DFT results

Crystal	Space group	experimental value	Method	Calculated bandgap [eV]
delafossite GaAgO₂	R3̄m	band gap = 2.5 eV (3-layer polytype, powder, diffuse reflectance)	HSE06	2.02
RuLa₄	C2/m	-	r²SCAN	0.00
ordered Ga₂Sn₀.₁₂₅Ge₀.₈₇₅S	I4̄	-	r²SCANh	1.55
BiMg2O2(AsO4)	Cmcm	-	HSE06	4.87
CrPb₂O₅	C2/m	CrPb2O5 (C2/m): band gap = 2.4 eV (film, spectral photoconductivity)	DD-RSH-CAM with spin-orbit coupling	3.46
Al₂ZnO₄ spinel	Fd3̄m	-	r²SCAN0	7.33
PbZnSb₂	I4̄2d	-	HSE06	0.00
La2S3	Pnma	La2S3 (phase not stated): band gap = 2.8 eV	HSE06+D3	1.61
SnCo₃B	Pm3̄m	-	r²SCAN	0.00
Al₄CdAs₄S	R3m	-	r²SCANh	2.41
monoclinic TiBa₂O₄	-	-	HSE06	5.78
vacancy-ordered double perovskite HfCs₂I₆	-	-	HSE06	3.12
Mg2GeO4	Fd-3m	Mg2GeO4 (spinel, Fd-3m): optical gap = 5.1 eV (film, spectroscopic ellipsometry)	HSE06	5.25
Mg₂TeO₅	Cmcm	-	HSE06	4.20
Mo3Co3N	Fd-3m	-	r²SCANh	0.00
TiZn₁₂Si₅O₂₄	P1	-	r²SCANh	4.50
ordered Ba₀.₅Ca₀.₅Te₂	P4/nbm	-	r²SCAN+rVV10	0.49
tetragonal scheelite BiVO4	I41/a	-	an optimally tuned hybrid with spin-orbit coupling	3.18
phenacite-type Ge₃N₄	-	-	HSE06	3.74
ZnAs₂	I4₁22	ZnAs2 (monoclinic, P21/c): band gap = 1.05 eV (exciton optical spectroscopy)	HSE06	1.10
La₄TlTe₃	I4/mmm	-	r²SCAN+rVV10	0.00
RhOsSc₂	Fm3̄m	-	PBEsol	0.00
ordered Hg₀.₇₅Cd₀.₂₅Te	P4̄3m	-	QSGW	0.45
Ga4TeSe3	P63mc	-	r²SCAN	1.13
Ti₂ZrO₆	P1	-	DD-r²SCANH with spin-orbit coupling	4.68
Ag2CdSiS4	Pc	Ag2CdSiS4 (Pmn21): band gap = 2.56 eV (powder, diffuse reflectance)	HSE06	2.57
Cu₂BaSe₂	I4/mmm	Cu2BaSe2 (Pnma): optical gap = 1.8 eV (roughly, at room temperature, by optical transmission and diffuse reflectance, on a polycrystal)	HSE06	1.22
ordered ZnSn₀.₅Ge₀.₅N₂	Pmn2₁	-	HSE06	1.92
Zn₁₆Ag₇TlB₈O₃₂	I4̄2m	-	r²SCANh	1.78
Ti₁₂Pb₇CaO₃₂	Cm	-	HSE06+D3	2.88
CrLu₇Gd₈O₂₄	P1̄	-	HSE06	4.96
Cs2Li2TiO4	P-1	-	HSE06	5.58